Simulation summary

3R-CuAlO<sub>2</sub>, under biaxial strain of -0.5% in the (0001) plane
functional: DFT (PBE)
theoretical VBM–CBM gap: 1.95 eV

BaAu2 in P6/mmm
functional: PBE+D3
theoretical VBM–CBM gap: 0.00 eV

Ga<sub>3</sub>NP<sub>2</sub> in #156
functional: hybrid DFT (HSE06)
theoretical VBM–CBM gap: 0.00 eV

delafossite CuGaO2 in R-3m
functional: hybrid DFT (HSE06)
theoretical VBM–CBM gap: 2.43 eV
experiment: band gap 2.55 eV (powder, optical absorption)

Al<sub>4</sub>P<sub>3</sub>As in #160
functional: SCAN
theoretical VBM–CBM gap: 1.62 eV

HfZrTi<sub>2</sub>N<sub>4</sub> in #65
functional: hybrid DFT (HSE06)
theoretical VBM–CBM gap: 0.00 eV

CuIr in #123
functional: PW91
theoretical VBM–CBM gap: 0.00 eV

AlAs
functional: PBE0
theoretical VBM–CBM gap: 2.84 eV
experiment: band gap 2.15 eV (zincblende, 300 K, indirect)

MoPt2-type VPt<sub>2</sub>
functional: WC
theoretical VBM–CBM gap: 0.00 eV

CaC<sub>6</sub> in #221, in the unit cell of CaB<sub>6</sub>
functional: DFT (PBEsol)
theoretical VBM–CBM gap: 0.00 eV
experiment: unstrained CaC6 (R-3m): band gap 0 eV (a metal, no gap)

zinc-blende AlP, uniaxially strained by -1% along [001]
functional: GLLB-SC
theoretical VBM–CBM gap: 2.64 eV
experiment: unstrained AlP (zincblende, F-43m): band gap 2.45 eV (298 K, indirect)

BeTe in F-43m, -1.6% biaxial strain in the (001) plane
functional: HSEsol
theoretical VBM–CBM gap: 2.36 eV
experiment: unstrained BeTe (F-43m): band gap 2.8 eV